Benchmark for GdRu4P12 (Im-3)

### Lattice constant a
| source | value | notes |
|---|---|---|
| PBE+U | 8.081 Å | calculated |
| lab | 8.037 Å | powder XRD |